Within TM, ZnMoO4 (zinc molybdenum oxide) (space group #88) (at 8 GPa) is found to have a mean atomic volume of 10.3 A^3/atom. As measured, ZnMoO4 (P-1) at ambient pressure has a volume of 14.27 Å³/atom (diffraction). Within HSE06, AlPO4 (space group #4) (+1.2% biaxial strain in the (001) plane) is found to have a mean atomic volume of 16.3 A^3/atom. When unstrained AlPO4 (P3121) is measured, the volume is 12.86 Å³/atom (diffraction). ordered In0.5Ga0.5As0.5Sb0.5 (space group #99) (+0.75% biaxial strain in the (001) plane) was studied in r2SCAN+SOC, where its mean atomic volume equals 26.2 A^3/atom. Within SCAN+rVV10, intermetallic LiCaZrAu (space group #216) is found to have a mean atomic volume of 20.8 A^3/atom.